DFT results

compound & space group & case & method & calculated band gap [eV] & experiment \\
\hline
trigonal ordered Ga$_{0.625}$Al$_{0.375}$Se & #156 & (0001) plane strained biaxially by +2% & DFT-r2SCAN & 1.14 & - \\
rhombohedral InGaPSb & #160 & at the lattice parameters of InGaAsSb & optB88-vdW & 0.00 & - \\
WSSe & - & sheet, -1% biaxial strain in its plane & DFT-HSE06 & 2.32 & - \\
trigonal PbZnSSe & #156 & +1.5% [1$\bar{1}$00] uniaxial strain, lateral dimensions fixed & PBE+D3(BJ) & 0.20 & - \\
TiSiO4 & P2 & - & DFT-HSE06 & 5.78 & - \\
hexagonal CuBi & #194 & uniaxial strain ε = +1.2% along [1$\bar{1}$00] & DFT-PBEsol & 0.00 & unstrained CuBi (NiAs type, P63/mmc): band gap = 0 eV (a metal, no gap) \\
hexagonal hafnium disulphide & #186 & - & HSE06@PBE & 1.87 & HfS2 (P-3m1): band gap = 2.06 eV (20 K, transmittance and thermoreflectance) \\
cubic lithium oxide bromide & #221 & at the lattice parameters of Li$_{3}$OCl & GW (G₀W₀@PBE) & 6.47 & - \\
AgBiO2 & Pmc21 & -2% biaxial strain in the (001) plane & HSE06@PBE & 1.50 & - \\
NbMoTe$_{4}$ & - & 2D sheet & DFT (LDA) & 0.00 & - \\
trigonal AlB$_{2}$As$_{3}$ & #164 & at p = 1 GPa & DFT-HSE06 & 0.00 & - \\
molybdenum(IV) sulfide & - & 2D sheet, in-plane ε$_{xx}$ = ε$_{yy}$ = -2% & DFT-PBE & 0.00 & - \\
Ti2IrNiSi2 & Pmn21 & -3% biaxial strain in the (100) plane & DFT (LDA) & 0.00 & - \\
tetragonal nickel disilicide & #140 & (001) plane strained biaxially by +2.4% & DFT-PBEsol & 0.00 & - \\
SbVN$_{2}$Cl$_{2}$ & - & 2D sheet, in-plane ε$_{xx}$ = ε$_{yy}$ = -1.6% & DFT (LDA) & 0.00 & - \\
Cd6SeTe5 & Cm & - & HSEsol & 1.33 & - \\